* La2NiP [Pnma, #62]: GGA-PBEsol volume 22.5 Å³/atom
* Ge3ZrO8 [P-42m, #111]: r²SCAN volume 10.2 Å³/atom
* ZrTe [P63mc]: vdW-DF-cx volume 27.9 Å³/atom [experiment: ZrTe (P-6m2): volume 23.68 Å³/atom (diffraction)]
* C2H6Zn [P21/c], at 2 GPa: r²SCAN+D3(BJ) volume 8.0 Å³/atom [experiment: C2H6Zn (P21/c) at ambient pressure: volume 10.61 Å³/atom (150 K, diffraction)]
* Ca6Tl2O [Fm-3m, #225]: vdW-DF3-opt1 volume 26.2 Å³/atom
* Sn2HfCl8 [C2/m]: rev-vdW-DF2 volume 28.5 Å³/atom
* AgInGa5 [P4/mmm, #123], (110) biaxial strain, ε = -2.4%: PET-OMat-S (machine-learned potential) (remark: doubtful: it relaxed to a cell whose proportions differ from the given one's by over 8%) volume 20.9 Å³/atom
* WTiS2Se2 [P-6m2, #187]: GFN1-xTB (tight binding) (remark: doubtful: it relaxed to a cell whose proportions differ from the given one's by over 8%) volume 17.7 Å³/atom
* Al4NSb3 [Cm, #8]: BLYP volume 27.3 Å³/atom
* C8H6Se2 [P21/c]: rVV10 volume 12.0 Å³/atom
* Zr4AsSe5 [C2/m, #12]: MACE-MPA-0 (machine-learned potential) volume 24.0 Å³/atom
* ordered GaTeCl0.5Br0.5 [Cm, #8]: r²SCAN+D3(BJ) volume 32.0 Å³/atom
* C6H4ClNO2 [P-1], at 1.5 GPa: r²SCAN+D3(BJ) volume 9.9 Å³/atom [experiment: C6H4ClNO2 (P-1) at ambient pressure: volume 11.01 Å³/atom (90 K, diffraction)]
* BaLaAlO4 [I4mm]: ωB97X volume 13.8 Å³/atom
* La2Ni3 [Cmce, #64], -1% uniaxial strain parallel to [001]: r²SCAN volume 18.9 Å³/atom [experiment: unstrained La2Ni3 (Cmce): volume 19.68 Å³/atom (diffraction)]
* Mn3Pt [Pm-3n, #223]: HSE (remark: not the ground state) volume 16.6 Å³/atom [experiment: Mn3Pt (Pm-3m): volume 14.08 Å³/atom (diffraction)]